Calculated properties

Formula, Symmetry, Case, measured, Functional, Remark, Result
rubidium cadmium titanium oxide Rb2CdTiO4, I-4, -, -, hybrid DFT (HSE06), -, incompressibility 46 GPa
Zr5MoCu2, I4/mmm, on the lattice of Ti5MoCu2, -, DFT (r2SCAN), -, mean nearest-neighbour (NN) spacing 2.690 Å; average of the 14 shortest interatomic distances from the Zr site 2.896 Å
manganese zinc gallium oxide MnZnGa4O8, F-43m, +2% biaxial strain in the (111) plane, -, MACE-MPA-0 (machine-learned potential), -, strain energy 8.168 meV/atom; mean in-plane stress (negative in compression) 5.776 GPa
Ir5Al7, P3m1, -, -, hybrid DFT (HSE06), -, "near-Fermi-level density of states (DOS, window half-width ≈ 0.4 eV) 0.400 states/eV per atom"
beta-acetonitrile (C2H3N), -, -, "volume 10.74 Å³/atom (206 K, diffraction)", rVV10, -, mean atomic volume 9.5 Å³ per atom
Mo3Rh2Cu3, R32, -, -, r²SCAN+rVV10, -, "near-Fermi-level density of states (DOS, window half-width ≈ 0.2 eV) 0.732 states/eV per atom"
intermetallic RuRhAl4, Cmmm, -, -, LAK, doubtful: it includes the strain energy of another functional's geometry, E_form -0.77 eV/atom
intermetallic IrCo3, Imm2, +1.6% biaxial strain in the (001) plane, -, hybrid DFT (HSE06), -, magnetic moment per atom 1.74 μB/atom
intermetallic CoPt3Ni2Ta3, Imm2, -, -, DFT (r2SCAN), -, "near-Fermi-level density of states (DOS, window half-width ≈ 0.2 eV) 0.881 states/eV per atom; spin polarisation near the Fermi level -22.08 %; largest local spin magnetic moment μ_spin 1.925 Bohr magnetons"
titanium tin platinum sulfide TiSn2Pt2S10, P3m1, -, -, mBEEF, -, calculated energy band gap 0.30 eV
intermetallic Ni2Cu4Al9, P-3m1, -, -, PET-OMat-S (machine-learned potential), -, E_form -0.35 eV/atom
Cu2InAlSe4, C2, -, -, DFT (LDA), doubtful: it includes the strain energy of another functional's geometry, relative energy E_rel (reference: I-42m ordering) -0.242 meV/atom
In2O2ClBr, Pmm2, -, -, GW (G₀W₀@HSE06), -, calculated energy band gap 4.52 eV
intermetallic TaNbCo, P4/nbm, -, -, hybrid DFT (HSE06), doubtful: it includes the strain energy of another functional's geometry, E_form -0.01 eV/atom
intermetallic Co4AgAl5, P4/mmm, -, -, hybrid DFT (HSE06), -, "near-Fermi-level density of states (DOS, window half-width ≈ 0.2 eV) 0.260 states/eV per atom; spin polarisation near the Fermi level -3.91 %; largest local spin magnetic moment μ_spin 1.205 Bohr magnetons"
Cd2ZnSe2Te, P3m1, -, -, Stillinger-Weber (force field), without LO-TO splitting, highest-frequency Γ mode without LO–TO splitting 298 1/cm